Calculated properties

DFT-PBEsol gives InNiSb (110) (F-43m) (slab thickness = 4.4 Å) a surface energy of 0.8 J m-2.
MS-PBEl gives ZrNiGe (001) (Pnma) (slab thickness = 14.6 Å) a DOS near EF (about ±0.2 eV) of 0.538 states/eV per atom.
MGGAC gives a neutral vacant oxygen site in CsCO3 (R-3c) (supercell of 40 atoms) a total spin magnetic moment of the cell of 6 Bohr magnetons and a largest on-site spin moment of 0.307 Bohr magnetons.
DFT-PBEsol gives MnBiS2 (C2/m) a mean atomic volume of 20 Å³/atom.
PET-OMat-S (machine-learned potential) gives MgY2Se3 (I4/mmm) an elastic stiffness coefficient c44 of 27.93 GPa, a Hill-averaged Poisson ratio of 0.257, a polycrystalline longitudinal elastic wave velocity vl of 4.800 km s⁻¹, a transverse acoustic velocity vT in polycrystalline form of 2.744 km s⁻¹ and a Debye temperature derived from elastic moduli of 318.3 K.
OFR2 gives La2S3 (R-3c) a mean atomic volume of 29 Å³/atom. Measurements on La2S3 (Pnma) find a volume of 25.78 Å³/atom (diffraction).
DFT-r2SCAN gives BaAlP2O8 (P-3m1) an enthalpy of formation of -2.7 eV/atom.
HSE12s gives ZrTaCSn (11-20) (P-3m1) (slab thickness = 8.2 Å) a DOS near EF (about ±0.2 eV) of 0.383 states/eV per atom.
PBEsol+SOC gives NdRhSi3 (I4mm) a net magnetization of 0.6 Bohr magnetons per atom.
RS-DDH predicts that rhodium at the tin position in ilmenite CdSnO3 (R-3) (site fraction 1/8) (remark: doubtful: the run may have ended in a false, metastable or unconverged electronic or spin state) has a calculated largest gap near EF of 1.224 eV, a calculated highest occupied to lowest unoccupied eigenvalue gap of 0.000 eV and a largest on-site spin moment of 0.552 Bohr magnetons. Experimentally, undoped CdSnO3 (ilmenite, R-3) has a band gap of 3.07 eV.
AM05 predicts that neutral boron in an interstitial position in Zr4NbCN4 (R-3m) (supercell of 30 atoms) has a DOS near EF (about ±0.4 eV) of 0.319 states/eV per atom.
r²SCAN+SOC gives the (110) surface of TiAgZnIn (P4mm) (6.3 Å film) a work function of 4.2 eV.